According to DFT (LDA), orthorhombic Cd1 Ga2 Mg5 (Amm2) (remark: doubtful: it includes the strain energy of another functional's geometry) has an energy of mixing from Mg3Ga and Cd3Ga in the Cmcm structure of -25.85 meV/atom.
According to DFT-HSE06, matlockite-type TbOCl(100) (film 5.8 angstroms in thickness) has an electron affinity of 1.49 eV.
At the DFT-r2SCAN level, Y4InGaO (Pm) shows a density of states within about 0.4 eV of the Fermi level of 0.500 states/eV per atom and an energy of mixing from Y4In2O and Y4Ga2O in the P21/m structure of 13.86 meV/atom.
According to r²SCAN+rVV10, the (10-11) surface of SrMn2F6 (P-31m) (14.0 Å film) has an ionization energy of 5.04 eV.
At the DFT-r2SCAN level, a neutral Cu-on-Na antisite in RbNaCuP (P21/m) (32-atom cell) shows a mean outward shift of the defect site's first shell of neighbours of -0.096 Å and a largest shift of a host atom of 0.427 Å.
At the DFT-PBEsol level, Ni_Al (12-fold site) in hexagonal Al10 Mn3 (P6₃/mmc) (on 1 of 20 sublattice sites) shows a density of states within about 0.4 eV of the Fermi level of 0.524 states/eV per atom, a spin polarisation near the Fermi level of 10.77 %, a net spin moment of the cell of 2.944 μB and a largest spin moment on one atom of 0.536 μB.
At the DFT-r2SCAN level, Mn_Ta in trigonal C2 Mo1 Nb2 Ta1 (P3m1) (on 1 of 4 sublattice sites) shows a substitution energy of 1.41 eV.
At the DFT-HSE06 level, rhombohedral Al1 Cu1 Se2(11-20) (R3m) (film 9.9 angstroms in thickness) shows a calculated smallest direct gap of 1.529 eV. When bulk Al1 Cu1 Se2 (I-42d) is measured, the band gap is 2.5 eV (optical absorption and thermoreflectance).
According to SG4, monoclinic Ni1 S4 Zr2(010) (Cm) (film 7.3 angstroms in thickness) has an electron affinity of 4.05 eV.
According to DFT-r2SCAN, Cl_F in cubic F6 Li1 Sc1 Tl2 (Fm-3m) (on 1 of 18 sublattice sites) has a calculated widest gap near the Fermi level of 4.379 eV and a calculated gap between filled and empty levels of 4.379 eV.
According to DFT-HSE06, a (100) slab of Hf1 Si2 Ta2 Zr1 (approximately 8 Å thick, with Mo on the outermost Ta sites) (remark: doubtful) has a work function of 4.24 eV.
At the DFT-PBEsol level, the (100) surface of NpOSe (P4/nmm) (3.8 Å film) shows a net moment of 1.00 μB/atom.
At the rev-vdW-DF2 level, a neutral Al vacancy (4-fold site) in IrAl6Si2 (P31m) (27-atom cell) shows a density of states within about 0.4 eV of the Fermi level of 0.303 states/eV per atom.
According to DFT-PBEsol, Ge3Si (P21/m) has a volume of 22.0 Å³/atom.
At the GAM level, Ag substituting for Cu in K5CuSb2 (R-3m) (1 in 4) (remark: doubtful: it includes the strain energy of another functional's geometry) shows a substitution energy of -0.36 eV.
According to r²SCAN+D3(BJ), triclinic Hf1 Se5 Te1 V1 Zr1 (P1) has a mean distance from Se to its 3 nearest neighbours of 2.626 Å.